Computed values

HfGe₁₅Te₈Se₈ in P1 was studied in HSE06, where its theoretical minimum direct energy gap equals 1.01 eV.
the pyrochlore gadolinium stannate (331) surface was studied in r2SCAN (remark: may be polar), where its specific surface energy equals 1.55 J m⁻².
Within r2SCAN, Cu5Au7 in P4/mmm is found to have a formation energy per atom of -0.05 eV/atom.
Within the study of adsorption in HSE06 (starting from r2SCAN's structures), the Zn₇MgSe₈ (110) surface in F4̄3m (remark: on one of two sides that nearly tie) is found to have a HSE06 adsorption energy of CO of -0.40 eV.
Within r2SCAN+rVV10, ZnCdSe₂ in P4̄m2 is found to have an average volume per atom of 25.3 Å³/atom.
Hg2CdS3 in Cmc21 was studied in HSE06, where its theoretical E_gap equals 1.03 eV.
A neutral Co monovacancy in L10 PtCo in P4/mmm (Co-rich) was studied in r2SCAN, where its defect formation enthalpy ΔHf equals 1.28 eV.
TaRuSi in Ima2 was studied in r2SCAN, where its H adsorption energy (r2SCAN) equals -0.91 eV, its r²SCAN adsorption energy of OH equals -1.763 eV and its ΔE(H*) − ΔE(OH*) computed with r2SCAN equals 0.86 eV.
Nd5AlSe4 in I4/m was studied in r2SCAN+rVV10, where its formation energy per atom equals -1.80 eV/atom.
AgCSeO3F3 in R-3 was studied in r2SCAN+rVV10, where its average volume per atom equals 15.2 Å³/atom.
Within r2SCAN, the PtBa₄O₆ (112̄0) surface in R3̄c is found to have an ionization potential of 2.68 eV.
the FeMn₃ (110) surface in Pmmm was studied in r2SCAN, where its O adsorption energy (r2SCAN) equals -1.43 eV, its N adsorption energy (r2SCAN) equals -1.33 eV and its r²SCAN adsorption energy difference ΔE_N* − ΔE_O* equals 0.098 eV.
Ti₃Sc₂O₉ in C2/m was studied in r2SCAN+rVV10, where its average volume per atom equals 11.5 Å³/atom.
In the lab, HfO2 (P21/c) shows a volume of 11.53 Å³/atom (diffraction). HfO₂ (hafnium oxide) in P4₂/nmc was studied in r2SCAN, where its average volume per atom equals 11.1 Å³/atom.
Lu₅Si₃C in P6₃/mcm was studied in r2SCAN, harmonic, where its lowest Γ-point optical phonon frequency (r2SCAN, negative if imaginary) equals -44 cm^-1, its r2SCAN frequency of the highest-lying Γ phonon before the LO-TO correction equals 613 cm^-1, its ω_min at cell-doubling q-points (r2SCAN, negative if imaginary) equals -38 cm^-1, its frequency of the leading phonon instability in r²SCAN (negative, 0 if no mode is unstable) equals -44 cm^-1 and its maximum phonon frequency (r2SCAN) equals 613 cm^-1.
The (10-11) surface of La9Al5S21 in P63 was studied in r2SCAN (remark: perhaps lowered by a distortion), where its specific surface energy equals 0.79 J m⁻².